## C₆H₈In₂O₄ (space group P1̄)
r2SCAN+D3(BJ) results
theoretical direct gap Eg,dir: 3.983 eV

## Nb₃TeCl₇ (space group P3m1)
rev-vdW-DF2 results
theoretical direct gap Eg,dir: 0.694 eV

## rock-salt RbF (space group Fm-3m), -2% uniaxial strain along [110]
PBEsol+SOC results
theoretical direct gap Eg,dir: 5.736 eV
observed: unstrained RbF (Fm-3m): band gap 10.0 eV (approximate value)

## Al₃In₃P₂As₄ (space group P3m1), (0001)-plane biaxial strain: -1.5%
PBEsol results
theoretical direct gap Eg,dir: 0.506 eV

## NaCd2InS4 (space group I-42m), on the lattice of AgCd2InS4
revM06 results
theoretical direct gap Eg,dir: 4.151 eV

## WMoCa₆O₁₂ (space group R3̄), uniaxial strain ∥ [112̄0]: +3%, transverse dimensions constant
r2SCAN0 results
theoretical direct gap Eg,dir: 5.086 eV

## Zn₂RbBr₅ (space group C2), in the unit cell of RbZn₂I₅
M05-2X results
theoretical direct gap Eg,dir: 7.351 eV

## BiSeI (space group P21/m), -1% biaxial strain in the (100) plane
r2SCAN+D3(BJ) results
theoretical direct gap Eg,dir: 1.838 eV
observed: BiSeI (Pnma): smallest direct gap 1.39 eV (film, room-temperature photoluminescence peak)

## CaO₆Cl₂ (space group C2/c), in the unit cell of CaO₆Br₂
HSE06 results
theoretical direct gap Eg,dir: 6.823 eV

## CsB₃S₅ (space group P1), uniaxial strain ∥ [100]: +3%, transverse dimensions constant
HSE06 results
theoretical direct gap Eg,dir: 3.659 eV
strain energy per atom: 4.103 meV atom⁻¹
axial stress under uniaxial loading (tensile positive): 1.738 GPa

## β-cristobalite silicon dioxide (space group Fd3̄m), under uniaxial strain of +4.5% in the [111] direction
PBE0@PBE results
theoretical direct gap Eg,dir: 7.669 eV
observed: unstrained SiO2 (P42/mnm): optical gap 8.75 eV (single crystal, 290 K, optical absorption threshold)

## C₂H₆Zn (space group P2₁/c), under 8 GPa
HSE06+D3 results
theoretical direct gap Eg,dir: 5.658 eV

## Bi₃SbO₂S₄ (space group Cm)
sX-LDA results
theoretical direct gap Eg,dir: 1.813 eV

## Ga₂In₂P₃As (space group P3m1)
r2SCAN+D3(BJ) results
theoretical direct gap Eg,dir: 0.577 eV

## C₆H₁₂O₆Re₂S₂ (space group P1̄), under 2 GPa
HSE06 results
theoretical direct gap Eg,dir: 3.164 eV

## MgZn7S7Se (space group P3m1), on the lattice of CdZn7S7Se
B3PW91 results
theoretical direct gap Eg,dir: 3.178 eV
median optical transition energy: 7.713 eV

## Sb8Se5STe6 (space group Cm), +1.5% uniaxial strain along [100]
HSE06+D3(BJ) results
theoretical direct gap Eg,dir: 0.700 eV

## 2H-gallium(II) sulfide
TASK results
theoretical direct gap Eg,dir: 3.172 eV
observed: smallest direct gap 3.05 eV

## ScSiO (space group R-3m), on the lattice of YSiO
HSE06 results
theoretical direct gap Eg,dir: 1.291 eV
hole effective mass (harmonic mean over directions): 0.715 m_e
median optical transition energy: 3.703 eV

## V₂Ag₃LiK₂O₈ (space group P4̄), (001)-plane biaxial strain: +1%
GW (G0W0 from r2SCAN) results
theoretical direct gap Eg,dir: 3.400 eV

## AgCuAs₂O₄ (space group P1)
GW (G0W0 from PBEsol) results
theoretical direct gap Eg,dir: 3.296 eV

## Ag₅LaSe₄ (space group C2/m), (100)-plane biaxial strain: +0.8%
HSE06 results
theoretical direct gap Eg,dir: 0.623 eV

## HgMg₂Se₂Te (space group Cm)
TPSSh results
theoretical direct gap Eg,dir: 1.853 eV

## CdBa₂S₃ (space group Pnma)
HSE06@PBE results
theoretical direct gap Eg,dir: 3.093 eV

## Ga₂InP₂Sb (space group Imm2)
r²SCAN results
theoretical direct gap Eg,dir: 0.409 eV

## B1 potassium bromide, under uniaxial strain of -1.5% in the [111] direction
HSE06 results
theoretical direct gap Eg,dir: 5.523 eV
observed: unstrained KBr (Fm-3m): band gap 7.4 eV

## Pb₄SSe₂Te (space group P2/m)
TPSSh results
theoretical direct gap Eg,dir: 0.629 eV

## CsRbV2N4 (space group F-43m), -1.2% biaxial strain in the (001) plane
HSE06 results
theoretical direct gap Eg,dir: 1.278 eV
strain energy per atom: 2.297 meV atom⁻¹
average of the two in-plane principal stresses (tension taken as positive): -1.697 GPa

## C₁₂H₁₀Cl₂ZnN₂O₄ (space group P1̄)
HSE06+D3(BJ) results
theoretical direct gap Eg,dir: 4.000 eV

## AuBGeS₄ (space group I4̄), in the unit cell of AgBGeS₄
vdW-DF-cx results
theoretical direct gap Eg,dir: 1.372 eV

## GaCd₂CuS₄ (space group Pmn2₁)
GW (G0W0 from r2SCAN) results
theoretical direct gap Eg,dir: 1.520 eV
median optical transition energy: 6.379 eV

## niobium pentaiodide (NbI₅) (space group P1̄), under 6 GPa
rev-vdW-DF2 results
theoretical direct gap Eg,dir: 0.258 eV